Calculated properties

When ordered In$_{0.5}$Ga$_{0.5}$N (space group No. 26) is calculated with HSE, the calculated minimum direct band gap is 1.63 eV, the crystal density is 6.64 g/cm³ and the energy relative to the most stable decomposition products is 70 meV atom⁻¹. In experiments on In0.5Ga0.5N (alloy, wurtzite, P63mc), the band gap is 1.75 eV (film, 295 K, optical absorption).